tetragonal BaCaPd$_4$P$_4$ [I4/mmm] was studied in DFT (PBEsol), where its volume equals 17.6 Å³/atom.
Within DFT (PBE), cubic stannic sulfide [Fd$\bar{3}$m] is found to have a volume of 24.5 Å³/atom.
Within PBE+U, lithium niobate-type magnesium titanium trioxide is found to have a volume of 10.7 Å³/atom. Measurements on MgTiO3 (R-3) find a volume of 10.25 Å³/atom (diffraction).
orthorhombic SnPbSi$_2$O$_8$ [Imm2] was studied in r2SCAN meta-GGA, where its volume equals 10.4 Å³/atom.
Within vdW-DF-cx, SnSe2 [Ibam] is found to have a volume of 32.3 Å³/atom. In experiments on SnSe2 (P-3m1), the volume is 25.64 Å³/atom (diffraction).
rhombohedral Pb$_2$SeTe [R$\bar{3}$m] was studied in DFT (PBEsol), where its volume equals 30.8 Å³/atom.
Within SevenNet-l3i5 (machine-learned potential), corundum-type chromium sesquioxide is found to have a volume of 10.3 Å³/atom. Experimentally, it has a volume of 9.64 Å³/atom (298 K, diffraction).
LiGaTe2 [R-3m] was studied in PET-OMAD-S (machine-learned potential), where its volume equals 23.8 Å³/atom.
Within r2SCAN meta-GGA, rock-salt LiCl [Fm-3m] (at 4.5 GPa) is found to have a volume of 14.9 Å³/atom. When LiCl (Fm-3m) at ambient pressure is measured, the volume is 17.00 Å³/atom (diffraction).
monoclinic Si$_4$Ge$_3$Sn [Pm] (+1% equibiaxial strain in (001)) was studied in PET-OMat-S (machine-learned potential), where its volume equals 23.7 Å³/atom.
cubic strontium titanium trioxide [Pm$\bar{3}$m] (-3% equibiaxial strain in (111)) was studied in PET-MAD-S 1.6 (machine-learned potential), where its volume equals 11.4 Å³/atom. Experimentally, unstrained SrTiO3 (Pm-3m) has a volume of 11.85 Å³/atom (diffraction).
Within DFT (PBE), CCr₂MoN₂ [Amm2] is found to have a volume of 8.9 Å³/atom.
Within DFT (PBEsol), monoclinic TaNb$_4$N$_5$ [Cm] (+3% equibiaxial strain in (001)) is found to have a volume of 11.1 Å³/atom.
Within DFT (PBE), orthorhombic Tl$_2$Ga$_2$SeTe$_3$ [Fmm2] is found to have a volume of 31.3 Å³/atom.
tetragonal zirconium titanate [I$\bar{4}$m2] was studied in PBEsol+U, where its volume equals 13.0 Å³/atom.
Within rev-vdW-DF2, V2OTeI2 [P4mm] (at 8 GPa) is found to have a volume of 19.8 Å³/atom.